Calculated properties

PrGeSi (No. 74) | r2SCAN | bulk modulus 76 GPa
Tl6WO12 (R-3) | r2SCAN | shear modulus 41 GPa | Young's modulus 113 GPa
Ag2In2SiSe6 (Cc), (110) surface | r2SCAN+rVV10 | surface energy 0.4 J/m²
Ag3NdTe3 (No. 148) | r2SCAN+rVV10 | volume 28 Å³ per atom
HfK4O4 (No. 2) | r2SCAN | bulk modulus 38 GPa
FePd2Pt2 (C2/m) | r2SCAN | density 14.92 g/cm³ | energy above competing phases 42 meV/atom | cohesive energy 5.02 eV/atom | states at Fermi level 0.90 per eV per atom
Ni4Si5 (P63/mmc), (20-29) surface, no spin | r2SCAN (remark: perhaps lowered by a distortion) | surface energy 1.6 J/m²
In2ZnSiAs4 (No. 121) | HSE06 | calculated band gap 1.2 eV
Pt4La3Ca3 (No. 38) | r2SCAN+rVV10 | magnetic moment 0.0 μB per atom
beta-molybdenum diboride, (10-14) surface plane | the study of adsorption in HSE06 (starting from r2SCAN's structures) | adsorption energy of H by HSE06 -0.99 eV | adsorption energy of S by HSE06 -1.98 eV | adsorption energy of H less that of S by HSE06 0.99 eV
Rb3YF6 (Fm-3m) | r2SCAN+rVV10 | formation energy -3.5 eV per atom
InAu2Ge (No. 59) | r2SCAN | magnetic moment 0.0 μB per atom
LiCaN (Pnma) | r2SCAN | electronic permittivity behind the polarons 5.28 | static permittivity behind the polarons 12.1 | mean energy of the longitudinal polar phonons 65 meV
zircon-type ZrSiO4 | the study of doping limits (r2SCAN, against HSE06's band edges) | n-type doping limit below the conduction-band bottom 0.28 eV | p-type doping limit above the valence-band top 0.93 eV
γ''-NbNi3 (I4/mmm), (111) surface, no spin | r2SCAN | work function 4.4 eV
MgCd3S4 (Pmn21), (010) surface | r2SCAN+rVV10 | ionization energy 6.5 eV
Cu2InAlSe4 (I-4), (110) surface | r2SCAN+rVV10 | surface energy 0.7 J/m²
LSAO (SrLaAlO4) (No. 19) | r2SCAN | magnetic moment 0.0 μB per atom
CrMgBiO5 (No. 14) | r2SCAN+rVV10 | largest atomic moment 0.77 μB | magnetisation 0.11 T | lead of parallel spins over the best other order 4 meV per magnetic atom
Ni3Ca (No. 166) | LDA (remark: the magnetic order is undecided) | magnetic moment 0.0 μB per atom
cadmium aluminum selenide (CdAl2Se4) (No. 227) | r2SCAN | calculated band gap 2.0 eV; vs measured: CdAl2Se4 (I-4): band gap = 3.08 eV (13 K, optical energy gap)
ZrBaN2 (No. 129) | r2SCAN | formation energy -1.5 eV per atom
Al9Ca5 (No. 166) | r2SCAN | shear modulus 37 GPa | Young's modulus 90 GPa
Cd5TeS4 (No. 82) | r2SCAN+rVV10 | shear modulus 16 GPa | Young's modulus 43 GPa